- defect chalcopyrite ZnGa₂S₄, Sb at the Zn position (Sb(Zn)), 1 out of 5: DFT-LDA net spin moment of the cell 1 μB, largest spin moment on one atom 0.208 μB
- Sr2MnO4 (I4/mmm), (001) surface, 12.5 Å film: DFT (PBE) (remark: not the ground state; doubtful) density of states within about 0.2 eV of the Fermi level 0.080 states/eV per atom, spin polarisation near the Fermi level 99.86 %
- YAlO3 (R-3c), (11-20) surface, 5.3 Å film: DFT (PBE) surface energy 1.1 J/m²
- monoclinic NbTe₂, Ta at the Nb position (Ta(Nb)) (site 1 of 2), 1 out of 9: optB88-vdW (remark: doubtful: it includes the strain energy of another functional's geometry) substitution energy 0.3 eV
- ordered In₀.₅Ga₀.₅P(100) surface (Pmn2₁), d_slab = 10.0 Å: HSE06@PBE ionization potential 5.7 eV
- ordered Ga₀.₅Al₀.₅N(11-20) surface (P3m1), d_slab = 7.9 Å: r2SCAN meta-GGA surface energy 2.2 J/m²
- HfTaTi₂O₈ (C2/m): HSE06 hybrid DFT largest spin moment on one atom 0.459 μB
- TaSnSeS3, sheet: r2SCAN meta-GGA work function 5.4 eV
- Al₂SiO₅(001) surface (Cmcm), d_slab = 13.6 Å: DFT (PBE) (remark: doubtful: it includes the strain energy of another functional's geometry) surface energy 1.4 J/m²
- zinc-blende AgCl: PET-OMAD-S (machine-learned potential) volume 26 Å³ per atom [lab value: AgCl (Fm-3m): volume = 21.33 Å³/atom (diffraction)]
- ordered In₀.₅Ga₀.₂₅Al₀.₂₅N (I-4), neutral interstitial N (Nᵢ), 32-atom supercell: DFT (PBE) largest shift of a host atom 0.765 Å
- W3S4Se2 (Cm), neutral S vacancy (site 3 of 4), 27-atom cell: rev-vdW-DF2 calculated widest gap near the Fermi level 0.626 eV, calculated gap between filled and empty levels 0.626 eV
- Ge₂SiC (P3m1), As at the Ge position (As(Ge)) (3-fold site), 1 out of 18: DFT (PBEsol) lattice constant a 3.555 Å, lattice constant c 5.962 Å, mean distance from the doped site to its 3 nearest neighbours 2.363 Å, change in volume per atom 0.897 %
- zinc-blende CdSe (F-43m): DFT-LDA bulk modulus 56 GPa [lab value: CdSe (P63mc): bulk modulus = 55 GPa]
- TiV₃O₈ (Cmmm), Cl at the O position (Cl(O)) (site 1 of 3), 1 out of 16: DFT (PBE) density of states within about 0.4 eV of the Fermi level 0.421 states/eV per atom, spin polarisation near the Fermi level 84.02 %, net spin moment of the cell 6.997 μB, largest spin moment on one atom 0.990 μB
- ordered Cd₀.₅Hg₀.₂₅Zn₀.₂₅S₀.₅Se₀.₅ (Aem2): DFT (PBEsol) hole mass (harmonic mean over directions) 0.127 m_e, energy of mixing from Cd3ZnS2Se2 and Hg3ZnS2Se2 in the Pmm2 structure 1.253 meV/atom
- TiIrO4 (Cmmm), neutral Ti vacancy, 24-atom cell: DFT-LDA density of states within about 0.4 eV of the Fermi level 0.533 states/eV per atom
- D022 TaAl₃: DFT (PBE) lattice constant a 3.859 Å, lattice constant c 8.568 Å, density 6.819 g/cm³, mean distance to the nearest neighbour 2.728 Å, shortest distance between two atoms 2.728 Å [lab value: a = 3.84, c = 8.56 Å (DO22), density = 7.02 g/cm³ (298 K)]
- full-Heusler MnRh₂Sn(110) surface, d_slab = 4.4 Å: DFT-LDA work function 4.9 eV
- TaReS₂Te₂(110) surface (Imm2), d_slab = 15.3 Å: r2SCAN meta-GGA calculated band gap 0.0 eV
- Y₄InN₅(010) surface (Immm), d_slab = 9.7 Å: DFT (PBEsol) ionization potential 3.6 eV
- ordered Sr₀.₅Ba₀.₅H₂(101) surface (P4/mmm), d_slab = 10.6 Å: DFT (PBEsol) (remark: doubtful: it includes the strain energy of another functional's geometry) surface energy 0.3 J/m²
- Bi₄TeSe₂ (C2/m): PET-OMAD-S+D3(BJ) (machine-learned potential) volume 29 Å³ per atom
- In2Al2N3As (Cm): PET-MAD-S 1.6+D3(BJ) (machine-learned potential) formation energy -0.6 eV per atom
- CdSnSb2 (R3m), S substituting for Sb (next to 1 Cd and 3 Sn), 1 in 14: PET-OMAD-S (machine-learned potential) substitution energy -0.1 eV
- Mo2S3Te (Cm): r2SCAN+D3(BJ) calculated band gap 0.8 eV
- ordered Li₀.₈Na₀.₂F (I4/mmm), Zn at the Li position (Zn(Li)) (site 1 of 2), 1 out of 20: DFT-LDA (remark: doubtful: a missing or small moment may come from starting with too little spin, or none) net spin moment of the cell 0.000 μB, largest spin moment on one atom 0.000 μB
- wurtzite CdO(10-10) surface, d_slab = 12.6 Å: PBE+D3(BJ) electron affinity 5.2 eV
- MnGa, (110) film, about 9 Å thick ({100} on the underlying cubic axes), with Pt for the outermost Ga: DFT (PBEsol) net magnetic moment 1.5 μB per atom
- Mo3S4SeTe (Cm): HSEsol calculated smallest direct gap 1.979 eV
- BN (P-6m2), nanosheet, thickness 1 layer: r2SCAN+rVV10 ionization potential 6.0 eV
- CsRbTiF₆(11-20) surface (P3m1), d_slab = 12.1 Å: HSE06 hybrid DFT electron affinity 2.8 eV